With rev-vdW-DF2, we obtain for Hf3 Se4 Te2 (space group No. 164) (remark: without LO-TO splitting) a highest phonon wavenumber at q = 0 (without LO–TO splitting) of 218 cm-1. Calculations on Ge2 Hf1 O8 Sn1 (space group No. 44) with PET-MAD-S 1.6 (machine-learned potential) (remark: without LO-TO splitting) yield a highest phonon wavenumber at q = 0 (without LO–TO splitting) of 846 cm-1. Calculations on Ni1 Zn3 (space group No. 139) with DFT (PBEsol) yield an atomic volume of 12 Å^3/atom. With DFT (r2SCAN), we obtain for Bi2 S3 Sb1 Sc6 (space group No. 12) a crystal density of 5.769 g/cm³, an average nearest-neighbour interatomic distance of 2.718 Å, an a of 6.748 Å, a b of 11.69 Å, a lattice parameter c of 6.983 Å and a β (conventional cell) of 108.8 °. With DFT (PBEsol), we obtain for MgLa3O (space group Pm-3m) (remark: without LO-TO splitting) a highest phonon wavenumber at q = 0 (without LO–TO splitting) of 342 cm-1. Calculations on Zn3AlO4 (space group I-42m) with hybrid DFT (HSE06) yield a density of states within about 0.2 eV of the Fermi energy of 0.090 states/eV per atom. Calculations on B1 Mg3 N3 (space group No. 194) (+3% uniaxial strain parallel to [1-100]) with DFT (r2SCAN) yield a strain-induced change in total energy of 4.098 meV atom⁻¹ and a uniaxial normal stress (compression negative) of 3.625 GPa. With GLLB-SC, we obtain for NaS (space group P-1) a calculated direct band gap of 3.490 eV. Calculations on Ag7 Ir1 (space group No. 225) with DFT (PBEsol) yield a density of states within about 0.2 eV of the Fermi energy of 0.415 states/eV per atom, a Voigt–Reuss–Hill shear modulus of 39.06 GPa, a Hill-averaged Young's modulus of 107.4 GPa, an elastic modulus C11 of 169.7 GPa, an elastic modulus C12 of 130.2 GPa and an elastic modulus C44 of 61.49 GPa. Calculations on MgS2 (space group R-3m) with DFT (PBEsol) (remark: doubtful: it relaxed to a cell whose proportions differ from the given one's by over 8%) yield an atomic volume of 20 Å^3/atom. Calculations on Cs2YLuS4 (space group P-3m1) (on the lattice of Cs2LaLuS4) with DFT (PBEsol) yield a frequency of the lowest Γ-point optical mode (negative values denote imaginary frequencies) of 35.84 cm-1, an average electronic part of the relative permittivity of 5.125, a static refractive index n(0) averaged over directions of 2.264 and a signed birefringence (n_ε − n_ω) of -0.157. Calculations on Mg1 O4 Ru1 (space group No. 30) (-0.8% (001) biaxial strain) with hybrid DFT (HSE06) yield an atomic volume of 11 Å^3/atom. With PET-OMat-S (machine-learned potential), we obtain for Ba1 Ga4 La1 (space group No. 191) an E_f of -0.6 eV per atom. Calculations on Ca4Sn2Se5S (space group C2) with DFT (r2SCAN) yield an average electronic part of the relative permittivity of 8.973 and a static refractive index n(0) averaged over directions of 2.995. Calculations on ordered Ba₀.₅Ca₀.₅TiO₃ (space group No. 146) with AM05 (remark: doubtful) yield a m_e* of 3.84 m_e. With r²SCAN-L, we obtain for F3 Li2 Rb1 (space group No. 71) (remark: doubtful: it includes the strain energy of another functional's geometry) an E_f of -3.0 eV per atom. With PET-OMat-S (machine-learned potential), we obtain for Pb2 Se1 Sn1 Te2 (space group No. 44) a frequency of the lowest Γ-point optical mode (negative values denote imaginary frequencies) of -28.95 cm-1. Calculations on β-WP₂ (-1% (001) biaxial strain) with DFT (r2SCAN) yield a density of states within about 0.2 eV of the Fermi energy of 0.156 states/eV per atom, a strain-induced change in total energy of 3.919 meV atom⁻¹ and an average in-plane normal stress (+ tensile, − compressive) of -4.346 GPa. Calculations on ordered Hg₀.₄Cd₀.₆S₀.₂Se₀.₈ (space group No. 44) with DFT (r2SCAN) yield a Voigt–Reuss–Hill shear modulus of 14.92 GPa, a Hill-averaged Young's modulus of 40.88 GPa, a Poisson's ratio (Voigt–Reuss–Hill average) of 0.370, a longitudinal acoustic velocity (polycrystalline average) of 3.373 km s⁻¹ and a S-wave velocity of the polycrystalline material of 1.532 km s⁻¹. Calculations on As2 La2 Ni1 (space group No. 139) with PBEsol+DMFT yield a largest persistent d-electron local moment in the paramagnet of 0.000 Bohr magnetons, a largest equal-time local magnetic moment of any d shell of 0.537 Bohr magnetons and a quasiparticle mass enhancement of 1.003. With optB88-vdW, we obtain for ordered Sn₀.₂₅Ge₀.₇₅ (space group No. 8) a density of states within about 0.4 eV of the Fermi energy of 0.068 states/eV per atom. With r²SCAN+SOC, we obtain for TaVGe (space group P4/nmm) a density of states within about 0.2 eV of the Fermi energy of 0.549 states/eV per atom. Calculations on ordered Na₂InP₀.₅Sb₀.₅ (space group No. 38) (same cell size and shape as Na₄Ag₂PSb) with DFT (LDA) yield a calculated VBM–CBM gap of 0.0 eV. With PET-OMat-S (machine-learned potential), we obtain for ordered Ta₀.₂₅Nb₀.₇₅Mo (space group No. 47) (+1.6% uniaxial strain parallel to [010]) a frequency of the lowest Γ-point optical mode (negative values denote imaginary frequencies) of 88.29 cm-1. Calculations on Cs5AuO2Se (space group P4/mmm) with DFT (PBEsol) (remark: without LO-TO splitting) yield a highest phonon wavenumber at q = 0 (without LO–TO splitting) of 584 cm-1. Calculations on Cs2AcLaS4 (space group P2/m) with PET-MAD-S 1.6 (machine-learned potential) yield an incompressibility of 41 GPa. With hybrid DFT (HSE06), we obtain for Ge1 Sb2 Se2 Te2 (space group No. 166) (-2% (10-10) biaxial strain) a density of states within about 0.2 eV of the Fermi energy of 0.079 states/eV per atom, a strain-induced change in total energy of 7.482 meV atom⁻¹ and an average in-plane normal stress (+ tensile, − compressive) of -1.958 GPa. With TASK, we obtain for Cd1 S1 (space group No. 136) (-2.4% uniaxial strain parallel to [110]) a calculated direct band gap of 2.793 eV. Measurements on unstrained Cd1 S1 (P63mc) find a band gap of 2.42 eV. With rMS-RPBEl, we obtain for TiZn (space group P4/nmm) (on the lattice of TiAg) (remark: doubtful) an average v_F of 2.668 10⁵ m/s. With LAK, we obtain for Ag1 B1 Mg1 O3 (space group No. 2) a calculated direct band gap of 2.271 eV. With rigid-ion Morse (force field), we obtain for Ca2 O5 Sc2 (space group No. 123) (remark: doubtful: the cell is unstable against strain in DFT) an incompressibility of 135 GPa. With DFT (PBEsol), we obtain for ordered Na₂AuP₀.₅Sb₀.₅ (space group No. 38) an atomic volume of 23 Å^3/atom.